First-principles data

Compound, Space group, Case, observed, Theory, Remark, Result
triclinic Cu₂CdGeSeS₃, P1, "ordered, space group P1, 67% unlike pairs", -, HSE06, -, calculated band gap 1.62 eV
orthorhombic Ga₈P₇As, Fmm2, -, -, MGGAC, -, m_h* (harmonic average over directions) 0.266 m_0
U4Te3O4, I4/mmm, +1.5% uniaxial strain along [001], -, r2SCAN, doubtful, calculated band gap 0.00 eV
monoclinic Sc₄SnTe₄, C2/m, -, -, r2SCAN, -, average volume per atom 28.4 Å³ per atom
alpha-sodium metathioantimonite, -, P1̄ starting geometry, "band gap = 1.73 eV (monoclinic, powder, 300 K, UV-Vis diffuse reflectance)", PBEsol, -, calculated band gap 0.38 eV
cubic VAg₃, Pm3̄m, -, -, PET-OMat-S (machine-learned potential), -, incompressibility 96 GPa
rhombohedral BaAg₂Si, R3m, -, -, r2SCAN+rVV10, -, electronic density of states near the Fermi level (within about 0.2 eV) 0.549 states/eV per atom; mean carrier speed at the Fermi energy 4.286 10⁵ m/s
1T-Gd₂CCl₂, -, -, volume = 23.20 Å³/atom (diffraction), LDA+U, -, average volume per atom 21.4 Å³ per atom
tetragonal Cs₃O₄F, I4/mmm, -, -, r2SCAN, -, lattice parameter a 4.328 Å; lattice parameter c 20.71 Å; ρ_calc 4.122 g/cm^3; average nearest-neighbor distance ⟨d_NN⟩ 2.131 Å; shortest O nearest-neighbour distance 1.340 Å; first-shell O bond distance (max.) 1.340 Å
Ir2CoZn, C2/m, spins parallel, -, BLYP, -, electronic density of states near the Fermi level (within about 0.4 eV) 1.225 states/eV per atom; spin polarization around the Fermi energy -30.25 %; maximum local spin moment 1.646 Bohr magnetons
hexagonal Re₃Se₂Te₄, P6̄m2, -, -, HSE06, -, magnetic moment 0.25 μB/atom
orthorhombic Cu₂GeS₂Te, Imm2, -, -, PBEsol, -, G_H 31.31 GPa; Hill Young's modulus E_H 82.47 GPa; VRH Poisson's ratio 0.317; isotropic aggregate V_P 4.700 km s⁻¹; S-wave velocity of the polycrystalline material 2.433 km s⁻¹; Debye temperature from elastic wave velocities 296.4 K
tetragonal Fe₂TeO₆ (iron(III) tellurate), P4₂/mnm, -, -, optB88-vdW, -, magnetic moment 0.88 μB/atom
cubic scandium dodecaboride, -, -, -, PET-OMat-S (machine-learned potential), without LO-TO splitting, highest phonon wavenumber at q = 0 (without LO–TO splitting) 1090 cm-1
InAu2Bi, Pmmn, -, -, PBEsol, -, average volume per atom 23.5 Å³ per atom
tetragonal La₂Ir₄GePb₃, P4̄m2, -, -, r2SCAN, -, ρ_calc 12.94 g/cm^3; average nearest-neighbor distance ⟨d_NN⟩ 2.812 Å; lattice parameter a 4.523 Å; lattice parameter c 10.92 Å; mean first-shell distance ⟨R⟩ for the Pb site 2.672 Å
trigonal Ti₃Mo₃CN₅, P3m1, -, -, PBEsol, -, average volume per atom 9.7 Å³ per atom
tetragonal Rb₃RhO₄, I4/mmm, -, -, PBEsol+SOC, -, electronic density of states near the Fermi level (within about 0.2 eV) 0.554 states/eV per atom; maximum local spin moment 0.880 Bohr magnetons; largest orbital moment magnitude on any atom 0.009 Bohr magnetons
tetragonal Mo₂Co₅NiAl₄, I4/mmm, -, -, rev-vdW-DF2, -, electronic density of states near the Fermi level (within about 0.4 eV) 0.662 states/eV per atom
rhombohedral CsIH₆, R3̄m, -, -, PET-MAD-S 1.6 (machine-learned potential), -, lowest zone-center optical phonon frequency (negative if imaginary) -117.6 cm-1
monoclinic UCu₂P₂O₁₀, C2/m, "(010)-plane biaxial strain: +3%, cell clamped out of plane", -, r2SCAN, -, maximum local spin moment 0.708 Bohr magnetons; strain-induced change in total energy 14.17 meV/atom; mean biaxial stress (tension positive) 5.428 GPa
rhombohedral In₃Ga₄NAs₆, R3m, -, -, r2SCAN, -, average volume per atom 23.6 Å³ per atom
Mg2Zn2SSe2Te, Amm2, -, -, HSE06, -, ρ_calc 4.071 g/cm^3; average nearest-neighbor distance ⟨d_NN⟩ 2.482 Å; lattice parameter a 4.153 Å; unit cell dimension b 8.305 Å; lattice parameter c 11.75 Å; ⟨d⟩ from the Mg site to its 4 NNs 2.583 Å
diamond (carbon), -, -, -, GFN1-xTB (tight binding), -, relative energy vs. the C2/m polymorph -185.8 meV/atom